Computed values

formula	space group	case	theory	remark	result	lab value
ordered Cs₀.₆Li₀.₄Cl	Imm2, orthorhombic	fixed Cs₃Li₂Br₅ cell	r2SCANh+SOC	-	theoretical Eg (direct) 5.868 eV	-
RbO₂Cl	Cmcm, orthorhombic	-	r2SCANh	-	theoretical Eg (direct) 4.393 eV	-
CuHg₂InSe₄	I4̄, tetragonal	-	HSE06	-	theoretical Eg (direct) 0.298 eV; hole effective mass (harmonic mean over directions) 0.089 mₑ	-
ordered Si₀.₅Sn₀.₅	Imm2, orthorhombic	uniaxial strain ε = -3% along [001]	r²SCAN	doubtful: the gap is so narrow that the bands may be crossed or inverted	theoretical Eg (direct) 0.058 eV	-
ordered HfSn₀.₅Si₀.₅O₄	Cmm2, orthorhombic	fixed Hf₂SnTiO₈ cell	LAK	-	theoretical Eg (direct) 3.277 eV	-
calcium tungstate	I4₁/a, tetragonal	+3% strain along [001], no Poisson relaxation	GLLB-SC	-	theoretical Eg (direct) 6.745 eV	-
2H-WS2	P63/mmc	-1.5% uniaxial strain along [1-100]	HLE16	-	theoretical Eg (direct) 1.710 eV	unstrained WS2 (P63/mmc): smallest direct gap = 2.0 eV (300 K, A exciton transition energy, exciton binding not added)
Ga₆AlAsSb₆	Imm2, orthorhombic	uniaxial strain ε = -1% along [100]	SG4	-	theoretical Eg (direct) 0.227 eV	-
ordered BaS₀.₅Te₀.₅	P4/mmm, tetragonal	-	PBEsol+D3(BJ)	-	theoretical Eg (direct) 1.428 eV	-
SrSc2Se4	Fd-3m	on the lattice of SrLu2Se4	r²SCAN	-	theoretical Eg (direct) 2.026 eV	-
RbMgSb	P4/nmm, tetragonal	P = 1 GPa	r²SCAN	-	theoretical Eg (direct) 1.580 eV	-
Al₇P₂Sb₅	R3m, rhombohedral	-	HISS+SOC	-	theoretical Eg (direct) 0.989 eV	-
AlSbO4	Cmcm	-	DD-r2SCANH	-	theoretical Eg (direct) 4.580 eV	-
ordered Mg₀.₂₅Cd₀.₅Zn₀.₂₅O	R3m, rhombohedral	applied [0001]–[112̄0] shear of +3.6%	r²SCAN	-	theoretical Eg (direct) 0.543 eV	-
Ti₂Ir₂BiSb	P4̄m2, tetragonal	fixed Hf₂Ir₂BiSb cell	r²SCAN	-	theoretical Eg (direct) 0.993 eV	-
BeZn₂Te₃	P3m1, trigonal	P = 2 GPa	HSEsol	-	theoretical Eg (direct) 2.893 eV	-
CdSiN₂	I4̄2d, tetragonal	-	r²SCAN	-	theoretical Eg (direct) 2.755 eV	-
zinc-blende ZnS	F-43m	+3% shear strain between [110] and [001]	TPSSh	-	theoretical Eg (direct) 2.978 eV	unstrained ZnS (sphalerite, F-43m): band gap = 3.6 eV
ordered Cs₁.₅Rb₀.₅S	P4̄m2, tetragonal	-	HSE06	-	theoretical Eg (direct) 2.864 eV	-
InAl₂N₃	P3̄m1, trigonal	uniaxial strain ε = +1.6% along [112̄0]	HSE06	-	theoretical Eg (direct) 4.078 eV	-
ordered Mg₀.₅Zn₀.₅S₀.₇₅Se₀.₂₅	P3m1, trigonal	-	ωB97X	-	theoretical Eg (direct) 7.340 eV	-
B₄P₂AsSb	Amm2, orthorhombic	P = 7.5 GPa	r²SCAN	-	theoretical Eg (direct) 0.881 eV	-
zinc-blende boron nitride	-	applied [110]–[001] shear of +4.5%	PBEsol+D3	-	theoretical Eg (direct) 7.973 eV	BN (hexagonal (layered), P63/mmc): smallest direct gap = 6.42 eV (film, 300 K, photocurrent excitation spectroscopy)
hexagonal magnesium boron nitride	-	biaxially strained by -0.75% in the (0001) plane	r2SCANh	-	theoretical Eg (direct) 2.603 eV; energy relative to the unstrained structure 1.022 meV per atom; avg. in-plane stress (+ = tension) -1.796 GPa	-
stannite-type CuMn₂InSe₄	-	-	GGA-PBEsol	-	theoretical Eg (direct) 0.813 eV	-
Sr₄SnSe₅	R3̄m, rhombohedral	-	LDA	-	theoretical Eg (direct) 1.551 eV	-
SrSb₂SnO₆	R3, rhombohedral	uniaxial strain ε = +4.5% along [0001]	HSE12	-	theoretical Eg (direct) 4.757 eV	-
antimony tribromide	P1̄, triclinic	-	HSE06+D3(BJ)	-	theoretical Eg (direct) 3.467 eV	-
ordered LiAlSe₀.₅Te₁.₅	P3m1, trigonal	fixed In₂Al₂SeTe₃ cell	HSE06	-	theoretical Eg (direct) 0.205 eV	-
GeBiF₅	C2/c, monoclinic	fixed SnBiF₅ cell	TASK	-	theoretical Eg (direct) 4.448 eV	-
HfSiO4	I41/amd	-1% biaxial strain in the (110) plane	r2SCAN0	-	theoretical Eg (direct) 8.912 eV; energy relative to the unstrained structure 2.507 meV per atom; avg. in-plane stress (+ = tension) -3.796 GPa	-
BaHfAs₂O₈	P3̄, trigonal	-	SCAN	-	theoretical Eg (direct) 4.748 eV	-